Computed values

Crystal  Space group  Theory  Volume [Å³/atom]  experimental value
InGeTe  R-3m  rVV10  32.7  -
monoclinic Ge3Nb2Si3Ti  C2  r2SCAN+SOC  15.2  -
tetragonal CdPd3PtZn  I4/mmm  r2SCAN+SOC  15.3  -
tetragonal Ag7Cu3  P4/mmm  PBEsol  15.1  -
tetragonal Ag8Ti  I4/mmm  PET-OMat-S (machine-learned potential)  17.8  -
monoclinic CClLaN2  P21/m  AM05  15.8  volume = 15.92 Å³/atom (diffraction)
monoclinic CaCl2SSr  P2/m  r2SCAN+D4  28.0  -
monoclinic Hf3S5Se5Zr2  Cm  rev-vdW-DF2  23.6  -
tetragonal CuNi2Zr  I4/mmm  r2SCAN+rVV10  13.1  -
hexagonal Ag3CuIn3  P63/mmc  PBEsol  19.2  -
cubic CoFePt6  Fm-3m  r²SCAN  14.6  -
monoclinic Ca2Cu2Si  C2/c  PET-OMat-S (machine-learned potential)  19.8  -
tetragonal HfMgSb  P4/nmm  r2SCAN-L  22.6  -
tetragonal GePd5SiY2  P4mm  MACE-MPA-0 (machine-learned potential)  17.7  -
BaSiTe3  P-1  HSE06  37.9  -
monoclinic Ga2In2N5Sc  Cm  r²SCAN  13.6  -